Within r²SCAN+U, tetragonal KMo2F6 (space group #119) is found to have a density of 3.50 g/cm³ and an energy above competing phases of 147 meV/atom.
hexagonal SmPdSn (space group #189) was studied in PBE, where its density equals 9.09 g/cm³, its energy above competing phases equals -91 meV/atom and its states at Fermi level equals 0.36 per eV per atom.
Within r²SCAN+rVV10, hexagonal CaIn2P2 (space group #194) is found to have a density of 4.49 g/cm³, an energy above competing phases of -67 meV/atom and a cohesive energy of 3.69 eV/atom.
Measurements on BPO4 (I-4) find a volume of 10.38 Å³/atom (diffraction). cristobalite-type BPO4 (space group #82) was studied in r2SCAN, where its volume equals 10.5 Å³ per atom.
monoclinic Rb2TiO3 (space group #12) (no spin) was studied in r²SCAN+U, where its formation energy equals -2.55 eV per atom.
trigonal LaMgIO6 (space group #149) was studied in PBE, where its volume equals 13.9 Å³ per atom.
trigonal Li3Co4S8 (space group #164) was studied in r2SCAN, where its share of S p in the states at the Fermi level equals 60 %.
monoclinic Li2GeO3 (space group #12) was studied in r2SCAN, where its shear modulus equals 89.5 GPa and its Young's modulus equals 217 GPa.
As measured, TmAl2 (Fd-3m) has a saturation moment per atom of 1.6 μB (cubic, low temperature, magnetization). cubic TmAl2 (space group #227) was studied in r2SCAN (remark: 4f moments left out), where its net magnetic moment equals 0.00 μB per atom.
Within HSE06, monoclinic NaCrH4 (space group #14) is found to have a calculated least direct gap of 2.56 eV.
Within r²SCAN+U, triclinic LiMnFe2O4 (space group #1) is found to have a density of 5.01 g/cm³ and an energy above competing phases of 25 meV/atom.
RbOH (space group P4mm) was studied in HSE06, where its calculated band gap equals 5.62 eV.
monoclinic PbV3O6(PO4) (space group #14) was studied in r²SCAN+U, where its density equals 4.68 g/cm³ and its energy above competing phases equals 2 meV/atom.
Within r2SCAN, Na7Li (space group P-6m2) is found to have a net magnetic moment of 0.00 μB per atom.
Within r2SCAN, orthorhombic CuZn2GaPoTe3 (space group #31) is found to have a density of 6.19 g/cm³, an energy above competing phases of 29 meV/atom and a cohesive energy of 2.71 eV/atom.
Within r²SCAN+rVV10, orthorhombic Li3LaI6 (space group #38) is found to have a volume of 33.9 Å³ per atom.
Within r2SCAN, orthorhombic RhPtAs (space group #62) is found to have a density of 13.26 g/cm³, a cohesive energy of 4.94 eV/atom and a states at Fermi level of 0.28 per eV per atom.
tetragonal Mn4Al (space group #92) was studied in r2SCAN, where its largest atomic moment equals 3.62 μB, its magnetisation equals 0.00 T, its size of the spin polarisation at Fermi level equals 0.0 % and its lead of parallel spins over the best other order equals -227 meV per magnetic atom.
Within HSE06, rhombohedral Rb3CuS2 (space group #167) is found to have a calculated least direct gap of 3.12 eV.
rhombohedral Tl2Y2SnS5 (space group #160) (gap: HSE06, wavelength: 589, thickness: 500) was studied in r²SCAN+rVV10 with independent particles and HSE06's gap, at long wavelengths, where its long-wave refractive index by independent particles equals 2.84 and its long-wave birefringence by independent particles equals 0.067.
Within HSE06, Cu2InGaS4 (space group I-4) is found to have a calculated least direct gap of 1.67 eV.
Within HSE06, tetragonal Li4SiO4 (space group #137) is found to have a calculated band gap of 7.15 eV.
trigonal Sc3RuIn2 (space group #164) (no spin) was studied in r2SCAN, where its shear modulus equals 38 GPa and its Young's modulus equals 100 GPa.
tetragonal Gd2O2Br (space group #139) was studied in r²SCAN+rVV10, where its net magnetic moment equals 0.00 μB per atom.
Within r²SCAN+rVV10, trigonal LiLaZnAs2 (space group #156) is found to have a density of 5.47 g/cm³, an energy above competing phases of 19 meV/atom and a cohesive energy of 3.81 eV/atom.
orthorhombic Li4SnS4 (space group #42) was studied in PBEsol, where its volume equals 19.5 Å³ per atom.
rhombohedral K2Sn(CO3)2 (space group #166) was studied in r²SCANh, where its calculated band gap equals 3.53 eV.
Within r2SCAN, trigonal K4Te2(CO3) (space group #164) is found to have a density of 2.91 g/cm³ and a cohesive energy of 3.95 eV/atom.
monoclinic NaLiSiO3 (space group #9) was studied in DD-r²SCANH, where its calculated band gap equals 8.89 eV.
In the lab, Sb2Te3 (R-3m) shows a volume of 31.97 Å³/atom (302 K, diffraction). Within PBE, rhombohedral Sb2Te3 is found to have a volume of 34.4 Å³ per atom.
Within r²SCAN+U, with Eu²⁺ and U = 5 eV, cubic LiEuAlH6 (space group #216) is found to have a position of the lowest empty 4f level by r2SCAN+U of 9.6 eV and a position of the highest filled 4f level by r2SCAN+U of -0.8 eV.
Within PBEsol+DMFT at 600 K with J = 1.1 eV and a fixed double counting, paramagnetic, CaCu5-type LaCo5 (j: 1.1, double counting: fixed, kelvin: 600) is found to have a paramagnet's gap by DMFT of 0.0 eV, a mass enhancement by DMFT of 3.1, an electronic heat capacity coefficient γ by DMFT, per formula unit of 140.2 mJ/(mol K²), a paramagnet's largest lasting local moment along one axis by DMFT of 1.1 μB and a largest instantaneous local moment along one axis by DMFT of 1.73 μB.